Simulation summary

Crystal  Symmetry  Case  experiment  Functional  Remark  Result
UBi2O6  P-3m1  -  -  PBEsol  -  calculated band gap 1.63 eV
TaN  P6_3mc, No. 186  -  TaN (P6/mmm): volume 11.28 Å³/atom (diffraction)  TPSS  -  volume 13.1 Å3/atom
Na5InF8  I-4, No. 82  -  -  PET-MAD-S 1.6 (machine-learned potential)  without LO-TO splitting  top zone-centre optical mode 435 1/cm
C14 ZrMn2  P6_3/mmc, No. 194  FM ordering  -  PBEsol  -  magnetic moment per atom 0.34 μ_B/atom